Simulation summary

According to r²SCAN, the Rh-Nb-Ga compound Rh₂NbGa (space group Fm-3m) has a largest atomic moment of 0.39 μB, a magnetisation of 0.21 T, a size of the spin polarisation at Fermi level of 14 % and a lead of parallel spins over the best other order of 6.4 meV per magnetic atom.
At the r2SCAN+rVV10 level, CsHg3Cl6 (space group I4/mmm) (remark: the magnetic order is undecided) shows a largest atomic moment of 0.19 μB, a magnetisation of 0.01 T, a size of the spin polarisation at Fermi level of 62 % and a lead of parallel spins over the best other order of 0.0 meV per magnetic atom.
At the r2SCAN+U level, BaVF₆ (barium vanadium fluoride) (space group P-1) (remark: the magnetic order is undecided) shows a largest atomic moment of 0.77 μB, a magnetisation of 0.10 T and a lead of parallel spins over the best other order of 0.0 meV per magnetic atom.
At the r²SCAN level, HfMnP (hafnium manganese phosphide) (space group Pnma) shows a largest atomic moment of 2.35 μB, a magnetisation of 0.56 T, a size of the spin polarisation at Fermi level of 48 % and a lead of parallel spins over the best other order of 14 meV per magnetic atom. Measurements on it find a saturation moment per atom of 0.6667 μB (orthorhombic TiNiSi-type, 2 K, magnetometry).
According to r2SCAN+rVV10, Br7 Ca1 Fe1 Sb1 (space group P-1) (remark: the magnetic order is undecided) has a largest atomic moment of 3.58 μB, a magnetisation of 0.15 T and a lead of parallel spins over the best other order of 0.0 meV per magnetic atom.
According to r²SCAN, Mn₂O₃ (manganese oxide) (space group C2/c) has a largest atomic moment of 3.22 μB, a magnetisation of 0.00 T and a lead of parallel spins over the best other order of -65 meV per magnetic atom. In the lab, Mn2O3 (Pbca) shows an ordered moment of 3.5 μB (for Mn, 2 K, neutron powder diffraction).
According to r²SCAN, Rh2MnPb (space group Fm-3m) has a largest atomic moment of 4.08 μB, a magnetisation of 0.91 T and a size of the spin polarisation at Fermi level of 58 %. Measurements on Rh2MnPb (Fm-3m) find a saturation moment per atom of 1.03 μB (L2_1).
According to PBE+U, Ni1 O5 P1 V1 (space group C2/c) has a largest atomic moment of 1.73 μB, a magnetisation of 0.52 T and a lead of parallel spins over the best other order of 4 meV per magnetic atom.
At the r2SCAN+U+rVV10 level, F8 Mn1 Sb1 (space group C2/c) shows a largest atomic moment of 3.17 μB and a lead of parallel spins over the best other order of -1 meV per magnetic atom.
At the r2SCAN+U level, Fe1 Ge1 O5 Sr2 (space group Cc) shows a largest atomic moment of 3.24 μB, a magnetisation of 0.00 T and a lead of parallel spins over the best other order of -14 meV per magnetic atom.
At the r2SCAN+rVV10 level, Na3MoCl6 (space group P-31c) shows a largest atomic moment of 2.06 μB, a magnetisation of 0.00 T and a lead of parallel spins over the best other order of -1 meV per magnetic atom.
According to r2SCAN+rVV10, Mn2NBr (space group R-3m) has a largest atomic moment of 3.87 μB, a magnetisation of 0.00 T and a lead of parallel spins over the best other order of -404.9 meV per magnetic atom.
At the r²SCAN level, Ac2Ti2As2O3 (space group I4/mmm) (remark: the magnetic order is undecided) shows a largest atomic moment of 0.46 μB, a magnetisation of 0.10 T, a size of the spin polarisation at Fermi level of 47 % and a lead of parallel spins over the best other order of 0.1 meV per magnetic atom.
At the r2SCAN+U+rVV10 level, FeIrCl₆ (iron iridium chloride) (space group P-31c) shows a largest atomic moment of 4.03 μB, a magnetisation of 0.00 T and a lead of parallel spins over the best other order of -4 meV per magnetic atom.
At the r²SCAN level, the Rh-Nb-In compound Rh₂NbIn (space group Fm-3m) shows a largest atomic moment of 0.40 μB, a magnetisation of 0.20 T, a size of the spin polarisation at Fermi level of 10 % and a lead of parallel spins over the best other order of 5.9 meV per magnetic atom.
At the r2SCAN+rVV10 level, Rb2BaCrBr6 (space group P-1) shows a largest atomic moment of 3.53 μB, a magnetisation of 0.00 T and a lead of parallel spins over the best other order of -2 meV per magnetic atom.
At the r²SCAN level, CuNiCr₄S₈ (copper nickel chromium sulfide) (space group F-43m) shows a largest atomic moment of 2.67 μB, a magnetisation of 0.44 T and a size of the spin polarisation at Fermi level of 60 %.
According to r2SCAN+U, CuCrVO₅ (copper chromium vanadium oxide) (space group C2/c) has a largest atomic moment of 2.36 μB, a magnetisation of 0.00 T and a lead of parallel spins over the best other order of -4 meV per magnetic atom.
According to r²SCAN, NbI3 (space group P63/mcm) (remark: the magnetic order is undecided) has a largest atomic moment of 1.17 μB and a magnetisation of 0.00 T.
At the r²SCAN level, Ca1 O4 (space group P4₂/mnm) shows a largest atomic moment of 0.32 μB, a magnetisation of 0.00 T and a lead of parallel spins over the best other order of -2 meV per magnetic atom.
At the r2SCAN+U level, La₂NiMnO₆ (lanthanum nickel manganese oxide) (space group P2₁/c) shows a largest atomic moment of 2.73 μB, a magnetisation of 0.50 T and a lead of parallel spins over the best other order of 13 meV per magnetic atom. Experimentally, it has a saturation moment per atom of 0.424 μB (polycrystal, magnetisation at 5 K and 5 T). Experimentally, La2NiMnO6 (double perovskite) has an ordered moment of 3 μB (ceramic, for Mn, neutron diffraction).
According to r²SCAN, LiCuO₂ (lithium copper oxide) (space group R-3m) has a largest atomic moment of 1.01 μB, a magnetisation of 0.00 T and a lead of parallel spins over the best other order of -12.1 meV per magnetic atom.
At the r²SCAN level, W₂CoNiSi₂ (tungsten cobalt nickel silicide) (space group Cmcm) shows a largest atomic moment of 0.57 μB, a magnetisation of 0.00 T, a size of the spin polarisation at Fermi level of 0.0 % and a lead of parallel spins over the best other order of -2 meV per magnetic atom.
At the r²SCAN level, La₂FeWN₅ (lanthanum iron tungsten nitride) (space group P4/mmm) shows a largest atomic moment of 2.27 μB, a magnetisation of 0.00 T and a lead of parallel spins over the best other order of -64 meV per magnetic atom.
According to r2SCAN+U, TbMnWO₆ (terbium manganese tungsten oxide) (space group Pna2₁) (remark: 4f moments left out) has a largest atomic moment of 3.32 μB, a magnetisation of 0.44 T and a lead of parallel spins over the best other order of 3 meV per magnetic atom.
According to r²SCAN, orthorhombic NdCrO₃ (remark: 4f moments left out) has a largest atomic moment of 2.34 μB, a magnetisation of 0.00 T and a lead of parallel spins over the best other order of -58 meV per magnetic atom. Measurements on it find an ordered moment of 2.55 μB (for Cr, 4.2 K).
According to r²SCAN, the La-Gd-Au compound LaGdAu (space group Amm2) has a largest atomic moment of 7.30 μB, a magnetisation of 0.00 T, a size of the spin polarisation at Fermi level of 0.0 % and a lead of parallel spins over the best other order of -21 meV per magnetic atom.
According to HSE06+D3, orthorhombic BaVS₃ has a largest atomic moment of 0.91 μB and a magnetisation of 0.00 T.
According to r2SCAN+U, MnO₂ (manganese oxide) (space group Pa-3) has a largest atomic moment of 4.23 μB, a magnetisation of 0.00 T and a lead of parallel spins over the best other order of -46 meV per magnetic atom. Measurements on MnO2 (P42/mnm) find an ordered moment of 2.34 μB (for Mn).
At the r²SCAN level, L12 Ni₃Pd (space group Pm-3m) shows a largest atomic moment of 0.88 μB, a magnetisation of 0.67 T, a size of the spin polarisation at Fermi level of 78 % and a lead of parallel spins over the best other order of 95 meV per magnetic atom. In the lab, Ni0.75Pd0.25 (alloy, Fm-3m) shows a saturation moment per atom of 0.59 μB.
According to r²SCAN, ThMnSb₂ (thorium manganese antimonide) (space group P4/nmm) (remark: the magnetic order is undecided) has a largest atomic moment of 3.85 μB, a magnetisation of 0.42 T, a size of the spin polarisation at Fermi level of 74 % and a lead of parallel spins over the best other order of 0.5 meV per magnetic atom.
At the r²SCAN level, Co2PdPt (space group I-4) shows a largest atomic moment of 2.15 μB, a magnetisation of 1.01 T, a size of the spin polarisation at Fermi level of 66 % and a lead of parallel spins over the best other order of 78 meV per magnetic atom.